Simulation summary

Zr5NbC5 (C2/m), +0.75% uniaxial strain along [001] by hybrid DFT (HSE06) -> volume 14 Å³/atom
Pt9LiAg2 (P-3m1), +0.8% biaxial strain in the (0001) plane by DFT-PBEsol -> volume 15 Å³/atom
Ge4Si7C (P3m1) by DFT (r2SCAN) -> volume 19 Å³/atom
Sr2MgTe3 (P-3m1), P3m1 order with 33% unlike pairs by DFT (r2SCAN) -> volume 34 Å³/atom
SrHfSe3 (Amm2) by DFT (r2SCAN) -> volume 28 Å³/atom
WMo3Se8 (P-6m2) by HSE06+D3 -> volume 20 Å³/atom
BaEr2CuO5 (Immm) by DFT-PBEsol -> volume 13 Å³/atom; vs experiment: BaEr2CuO5 (Pnma): volume 13.53 Å³/atom (diffraction)
cesium hexafluoroaluminate (Cs3AlF6) (I4/mmm) by DFT-PBEsol -> volume 20 Å³/atom; vs experiment: Cs3AlF6 (Fm-3m): volume 20.26 Å³/atom (diffraction)
PtTe2O6F2 (P-3) by rev-vdW-DF2 -> volume 14 Å³/atom
AuZn5 (Cmmm) by DFT-PBEsol -> volume 14 Å³/atom
Co5Ni3 (Cmmm) by SevenNet-0 (machine-learned potential) -> volume 11 Å³/atom
Y3RuZn3Ge2 (P-62m) by PET-MAD-S 1.6 (machine-learned potential) -> volume 19 Å³/atom
TiTa2Ge6 (C222) by DFT-PBEsol -> volume 16 Å³/atom
CaMg2S3 (C2/m) by PET-OMat-S (machine-learned potential) -> volume 20 Å³/atom
LiCrS2 (C2/m) by PET-OMat-S (machine-learned potential) -> volume 16 Å³/atom; vs experiment: LiCrS2 (P-3m1): volume 15.57 Å³/atom (diffraction)
Pb3Hg2S5 (C2/m) by hybrid DFT (HSE06) -> volume 25 Å³/atom